Simulation summary

DFT-r2SCAN gives K2Ag2SeTe [P-6m2] (remark: doubtful) a lattice constant c of 9.353 Å.

DFT-r2SCAN gives LiScAlBiO6 [R3] (uniaxially strained by -1.5% along [1-100]) a lattice constant c of 13.88 Å, a mass density of 5.854 g cm⁻³, an avg. NN distance rNN of 1.963 Å, a minimum first-shell distance around Al of 1.900 Å, a d_max from Al to its first coordination shell of 1.969 Å and an avg. transverse strain εT of 0.421 %.

DFT-r2SCAN predicts that Hf2GaC [R-3m] (uniaxially strained by -1.5% along [11-20]) has a lattice constant c of 20.85 Å, a mass density of 11.39 g cm⁻³, an avg. NN distance rNN of 2.419 Å, a minimum first-shell distance around Hf of 2.255 Å, a d_max from Hf to its first coordination shell of 2.275 Å and an avg. transverse strain εT of 0.337 %.

DFT-r2SCAN gives ordered Ga0.5Al0.5N [R-3m] (uniaxially strained by +1.6% along [11-20]) a lattice constant c of 14.30 Å, a mass density of 5.809 g cm⁻³, an avg. NN distance rNN of 2.036 Å, a minimum first-shell distance around N of 2.022 Å, a d_max from N to its first coordination shell of 2.116 Å and an avg. transverse strain εT of -0.287 %.

DFT-r2SCAN predicts that CsRbSrTe2O8 [R3m] (remark: doubtful: two programs disagree under PBEsol) has a lattice constant c of 22.77 Å.

DFT-r2SCAN gives KMgPCl6 [P312] (+3.6% biaxial strain in the (10-10) plane) a lattice constant c of 7.203 Å, a mass density of 1.982 g cm⁻³, an avg. NN distance rNN of 2.472 Å and a (10-10) out-of-plane strain of -2.412 %.

DFT-r2SCAN gives SrAg2PbS4 [I-42m] (uniaxially strained by -0.75% along [100]) a lattice constant c of 7.813 Å, a mass density of 5.598 g cm⁻³, an avg. NN distance rNN of 2.604 Å, a minimum first-shell distance around S of 2.480 Å, a d_max from S to its first coordination shell of 2.483 Å and an avg. transverse strain εT of 0.254 %.

DFT-r2SCAN gives Hf3Ge3N8 [R-3m] (biaxially strained by +3% in the (11-20) plane) a lattice constant c of 15.80 Å, a mass density of 8.475 g cm⁻³, an avg. NN distance rNN of 2.040 Å, a minimum first-shell distance around Hf of 2.016 Å, a d_max from Hf to its first coordination shell of 2.234 Å and a (11-20) out-of-plane strain of -2.124 %.

r2SCAN+D3(BJ) predicts that tellurium disulfide [C2] (biaxially strained by +3.6% in the (100) plane) has a lattice constant c of 5.080 Å, a mass density of 3.864 g cm⁻³, an avg. NN distance rNN of 2.207 Å, a minimum first-shell distance around S of 2.074 Å, a d_max from S to its first coordination shell of 2.074 Å and a (100) out-of-plane strain of -5.465 %.

DFT-r2SCAN predicts that BaFeSeO6 [P312] has a lattice constant c of 5.797 Å and an average distance from the Se site to its 6 nearest neighbors of 1.809 Å.

DFT-r2SCAN predicts that Ca3Zn2Ga [P4/mmm] (+0.5% biaxial strain in the (100) plane) has a lattice constant c of 11.15 Å, a mass density of 3.625 g cm⁻³, an avg. NN distance rNN of 3.163 Å, a minimum first-shell distance around Ga of 3.169 Å, a d_max from Ga to its first coordination shell of 3.169 Å and a (100) out-of-plane strain of -0.387 %.

DFT-HSE06 gives RbCuC2 [P42/mmc] (remark: doubtful: two programs disagree under PBEsol) a lattice constant c of 8.506 Å. Measurements on it find a = 4.926, c = 8.285 Å (diffraction).